| crystal | symmetry | case | method | atomic volume [Å3/atom] | expt. |
|---|---|---|---|---|---|
| quartz-type GaPO4 | - | biaxial ε_∥ = +2.4%, (0001) plane | DFT-LDA | 12.8 | unstrained GaPO4 (P3121): volume = 12.60 Å³/atom (173 K, diffraction) |
| trigonal chromium telluride Cr5Te8 | #164 | 2 GPa | PET-OMat-S (machine-learned potential) | 23.9 | - |
| AlB2-type CaGa2 | #191 | - | DFT (PBE) | 23.1 | - |
| trigonal ordered InSe0.5S0.5 | #164 | - | PBE+D3 | 28.5 | - |
| tetragonal magnesium lanthanum scandium oxide MgLaScO4 | #107 | 8 GPa | MACE-MPA-0+D3(BJ) (machine-learned potential) | 11.6 | - |
| Ir3AgCu4Al8 | Cm | +1% biaxial strain in the (100) plane | DFT (PBE) | 15.4 | - |
| B2 MgAg | Pm-3m | at 6 GPa | EAM (force field) | 18.4 | MgAg (Pm-3m) at ambient pressure: volume = 16.85 Å³/atom (diffraction) |
| zinc-blende CuCl | - | uniaxial strain ∥ [110]: +4.5% | GFN1-xTB (tight binding) | 21.0 | unstrained CuCl (F-43m): volume = 19.90 Å³/atom (diffraction) |
| MoP | P63/mmc | - | DFT-LDA | 14.0 | MoP (P-6m2): volume = 14.35 Å³/atom (diffraction) |
| cubic zirconium manganese carbide Zr4Mn2C | #227 | - | DFT (PBE) | 17.1 | - |
| SrAl2PbO6 | P4/mmm | at 6 GPa | PET-OMAD-S (machine-learned potential) | 10.3 | - |
| trigonal ordered ZnS0.5Te0.5 | #156 | uniaxial strain ∥ [1-100]: -0.75% | DFT (PBEsol) | 23.3 | - |
| orthorhombic copper iron chloride CuFeCl4 | #65 | - | PET-OMat-S (machine-learned potential) | 22.3 | - |
| rhombohedral chromium aluminum chloride CrAlCl6 | #146 | - | rev-vdW-DF2 | 22.0 | - |
| InCu3O2 | R-3m | at 7.5 GPa | PET-OMat-S (machine-learned potential) | 14.5 | - |
| trigonal InPO4 | #152 | - | DFT (PBEsol) | 14.0 | InPO4 (Cmcm): volume = 11.75 Å³/atom (diffraction) |
| tetragonal KCo2SbAs | #107 | uniaxial strain ∥ [001]: -0.75% | DFT-LDA | 19.5 | - |
| trigonal cesium tungsten chloride CsW3Cl9 | #147 | biaxial ε_∥ = -1.6%, (0001) plane | r2SCAN meta-GGA | 27.0 | - |
| lonsdaleite (C) | P63/mmc | - | PET-OMAD-S (machine-learned potential) | 5.6 | volume = 5.66 Å³/atom (diffraction) |
| GeSi7 | P-4m2 | -2% biaxial strain in the (001) plane | DFT (PBE) | 20.4 | - |
| tetragonal Sr2MgWO6 | - | - | MACE-MPA-0 (machine-learned potential) | 12.9 | - |
| tetragonal barium titanium zirconium oxide Ba2TiZrO6 | #123 | uniaxial strain ∥ [100]: +2% | rigid-ion Morse (force field) | 13.9 | - |
| rhombohedral CaCN2 | #166 | uniaxial strain ∥ [11-20]: +1.2% | DFT (PBE) | 15.0 | unstrained CaCN2 (R-3m): volume = 14.54 Å³/atom (diffraction) |
| rhombohedral BiSbS3 | #160 | uniaxial strain ∥ [1-100]: +1.5% | PBE+D3(BJ) | 24.6 | - |
| fcc Al | - | 4 GPa | revTPSS | 15.4 | Al (Fm-3m) at ambient pressure: volume = 16.60 Å³/atom (diffraction) |
| rock-salt MgS | #225 | biaxial ε_∥ = +2.25%, (111) plane | DFT (PBEsol) | 17.9 | unstrained MgS (Fm-3m): volume = 17.61 Å³/atom (diffraction) |
| wurtzite Si0.5Ge0.5 | #186 | - | DFT (PBE) | 21.9 | - |
| rhombohedral aluminum hafnium carbide Al4Hf3C6 | #166 | - | r2SCAN meta-GGA | 11.9 | - |
| trigonal copper gallium indium oxide Cu2GaInO4 | #164 | - | DFT (PBEsol) | 12.3 | - |
| tetragonal Cr3Re intermetallic | #123 | - | PET-OMat-S (machine-learned potential) | 12.6 | - |
| Cr2MoO9 | P-3m1 | - | DFT (PBEsol) | 12.1 | - |
| orthorhombic In4NAs2Sb | #25 | - | r2SCAN meta-GGA | 26.1 | - |